Computed values

RPBE predicts that Ba1 Ca1 Cl4 (C2/c) (compare: mixture) has a volume in RPBE of 33.27 Å³ per atom and a formation energy in RPBE of -2.455 eV per atom.

RPBE predicts that L12 La₃In (compare: elements) has a volume in RPBE of 34.08 Å³ per atom, a formation energy in RPBE of -0.285 eV per atom and a largest moment on an atom in RPBE of 0.00 μB. In the lab, La3In (Pm-3m) shows a volume of 32.88 Å³/atom (diffraction).

RPBE gives Ni3 Se1 Si1 (P2₁/m) (compare: mixture) a volume in RPBE of 17.42 Å³ per atom, a formation energy in RPBE of -0.380 eV per atom and a largest moment on an atom in RPBE of 0.00 μB.

RPBE gives NaNi2GeO6 (C2/m) (compare: mixture) a volume in RPBE of 12.80 Å³ per atom, a formation energy in RPBE of -1.075 eV per atom and a largest moment on an atom in RPBE of 0.38 μB.

RPBE predicts that Ni(OH)3 (R3) (compare: mixture) has a volume in RPBE of 7.58 Å³ per atom, a formation energy in RPBE of -0.737 eV per atom and a largest moment on an atom in RPBE of 1.26 μB. When Ni(OH)3 (β) is measured, the formation enthalpy is -676 kJ/mol (298 K, electrode potential measurements).

RPBE gives Rb2MoSe4 (Pnma) (compare: mixture) a volume in RPBE of 40.97 Å³ per atom and a formation energy in RPBE of -0.843 eV per atom.

RPBE predicts that As1 Fe1 Ta1 (Pnma) (compare: mixture) has a volume in RPBE of 14.21 Å³ per atom, a formation energy in RPBE of -0.311 eV per atom and a largest moment on an atom in RPBE of 0.00 μB.

RPBE gives Ba3MoO6 (P21/c) (compare: mixture) a volume in RPBE of 17.74 Å³ per atom and a formation energy in RPBE of -2.391 eV per atom.

RPBE gives ScNi2Al3 (P6/mmm) (compare: mixture) a volume in RPBE of 15.49 Å³ per atom and a formation energy in RPBE of -0.611 eV per atom.

RPBE predicts that Hf1 Mo1 O7 Te1 (P3m1) (compare: mixture) has a volume in RPBE of 22.19 Å³ per atom and a formation energy in RPBE of -1.994 eV per atom.

RPBE gives IrTeBr (P63mc) (compare: mixture) a volume in RPBE of 35.47 Å³ per atom and a formation energy in RPBE of -0.227 eV per atom.

RPBE gives calcium metatantalate (CaTa₂O₆) (Pmc2₁) (compare: structure) a volume in RPBE of 13.62 Å³ per atom and a formation energy in RPBE of -2.829 eV per atom. Experimentally, CaTa2O6 (Pnma) has a volume of 12.41 Å³/atom (diffraction).

RPBE predicts that Nb3CN2 (P63/mcm) (compare: mixture) has a volume in RPBE of 11.02 Å³ per atom and a formation energy in RPBE of -0.785 eV per atom.

RPBE predicts that BaPd4Ge4 (I422) (compare: mixture) has a volume in RPBE of 21.16 Å³ per atom and a formation energy in RPBE of -0.531 eV per atom.

RPBE gives CaS·2H₂O (P4mm) (compare: mixture) a volume in RPBE of 11.20 Å³ per atom and a formation energy in RPBE of -1.107 eV per atom.

RPBE gives Mg3Ti4Nb2N9 (I41/a) (compare: mixture) a volume in RPBE of 10.19 Å³ per atom and a formation energy in RPBE of -1.143 eV per atom.

RPBE gives C15 LaPt₂ (Fd3̄m) (compare: elements) a volume in RPBE of 20.69 Å³ per atom and a formation energy in RPBE of -1.060 eV per atom. In the lab, it shows a volume of 19.43 Å³/atom (diffraction).

RPBE gives Ca1 H6 O6 Si1 (R3) (compare: mixture) a volume in RPBE of 9.47 Å³ per atom and a formation energy in RPBE of -1.514 eV per atom.

RPBE predicts that Fe4 Li2 S7 (P1) (compare: mixture) has a volume in RPBE of 21.74 Å³ per atom, a formation energy in RPBE of -0.520 eV per atom and a largest moment on an atom in RPBE of 3.16 μB.

RPBE predicts that Ge1 Nb1 Rh1 (Pnma) (compare: elements) has a volume in RPBE of 15.92 Å³ per atom and a formation energy in RPBE of -0.596 eV per atom.

RPBE predicts that Cu1 Ni1 O2 (P3₁21) (compare: mixture) has a volume in RPBE of 9.98 Å³ per atom, a formation energy in RPBE of -0.439 eV per atom and a largest moment on an atom in RPBE of 1.21 μB.

RPBE predicts that CdZrF6 (Fm-3m) (compare: mixture) has a volume in RPBE of 20.28 Å³ per atom and a formation energy in RPBE of -3.125 eV per atom.

RPBE gives H5 Hf2 Si1 W2 (P4/nmm) (compare: mixture) a volume in RPBE of 10.13 Å³ per atom and a formation energy in RPBE of -0.211 eV per atom.

RPBE gives B6 O23 Si7 (Ima2) (compare: mixture) a volume in RPBE of 25.63 Å³ per atom and a formation energy in RPBE of -2.473 eV per atom.

RPBE gives KBe4SbO7 (P63mc) (compare: mixture) a volume in RPBE of 9.46 Å³ per atom and a formation energy in RPBE of -2.113 eV per atom.

RPBE gives ThOs3B2 (P6/mmm) (compare: mixture) a volume in RPBE of 14.09 Å³ per atom and a formation energy in RPBE of -0.360 eV per atom.

RPBE predicts that B3 Mo1 P5 (P3m1) (compare: mixture) has a volume in RPBE of 13.49 Å³ per atom and a formation energy in RPBE of -0.389 eV per atom.

RPBE predicts that CsCl-type nickel monoaluminide (compare: mixture) has a volume in RPBE of 12.40 Å³ per atom and a formation energy in RPBE of -0.637 eV per atom. When NiAl (Pm-3m) is measured, the volume is 11.96 Å³/atom (diffraction) and the formation enthalpy is -118.4 kJ/mol, or -0.6136 eV/atom.

RPBE gives Al1 C1 Li1 (Pnma) (compare: mixture) a volume in RPBE of 10.41 Å³ per atom and a formation energy in RPBE of -0.094 eV per atom.

RPBE gives Ba1 Po2 Pt1 Ra2 (P3̄m1) (compare: mixture) a volume in RPBE of 46.24 Å³ per atom and a formation energy in RPBE of -1.192 eV per atom.

RPBE gives Ac1 Ag1 Cu2 O7 Ra2 (Pmmm) (compare: unasked) a volume in RPBE of 16.15 Å³ per atom, a formation energy in RPBE of -1.474 eV per atom and a largest moment on an atom in RPBE of 0.00 μB.

RPBE predicts that Hf7 N4 O8 (P1) (compare: mixture) has a volume in RPBE of 12.44 Å³ per atom and a formation energy in RPBE of -2.564 eV per atom.